DFT results

At the r2SCAN, at 300 K with vibrations level, TbNbO4 (P2/c, #13) shows a phonon-corrected volume V at 300 K from the r2SCAN meta-GGA of 12.43 Å³ per atom. When TbNbO4 (C2/c) is measured, the volume is 12.99 Å³/atom (296 K, diffraction). At the r2SCAN, at 300 K with vibrations level, periclase (MgO) shows a phonon-corrected volume V at 300 K from the r2SCAN meta-GGA of 9.44 Å³ per atom. As measured, MgO (Fm-3m) has a volume of 9.34 Å³/atom (300 K, diffraction). At the r2SCAN+rVV10, at 300 K with vibrations level, NiSeS (Imma, #74) shows a phonon-corrected volume V at 300 K from the r2SCAN meta-GGA of 18.31 Å³ per atom. At the r2SCAN, at 300 K with vibrations level, Ni3P2 (C2/m, #12) shows a phonon-corrected volume V at 300 K from the r2SCAN meta-GGA of 11.87 Å³ per atom. At the r2SCAN, at 300 K with vibrations level, BaEuF4 (P21/m) shows a phonon-corrected volume V at 300 K from the r2SCAN meta-GGA of 16.66 Å³ per atom. According to r2SCAN, at 300 K with vibrations, α-Y2Si2O7 has a phonon-corrected volume V at 300 K from the r2SCAN meta-GGA of 12.06 Å³ per atom. When it is measured, the volume is 11.89 Å³/atom (diffraction). According to r2SCAN, at 300 K with vibrations, Sc2NiOs3 (R-3m) has a phonon-corrected volume V at 300 K from the r2SCAN meta-GGA of 15.89 Å³ per atom. At the r2SCAN, at 300 K with vibrations level, Sc9Al3O2 (P-3m1, #164) shows a phonon-corrected volume V at 300 K from the r2SCAN meta-GGA of 18.50 Å³ per atom. At the r2SCAN, at 300 K with vibrations level, Be2GeO4 (I-42d, #122) shows a phonon-corrected volume V at 300 K from the r2SCAN meta-GGA of 8.77 Å³ per atom. At the r2SCAN, at 300 K with vibrations level, Na5Ca4(AsO4)4F (I-4, #82) shows a phonon-corrected volume V at 300 K from the r2SCAN meta-GGA of 13.38 Å³ per atom. According to r2SCAN, at 300 K with vibrations, Be6Ge2SiO12 (P-1, #2) has a phonon-corrected volume V at 300 K from the r2SCAN meta-GGA of 9.33 Å³ per atom. At the r2SCAN, at 300 K with vibrations level, LiZn3 (Pnma) shows a phonon-corrected volume V at 300 K from the r2SCAN meta-GGA of 14.39 Å³ per atom.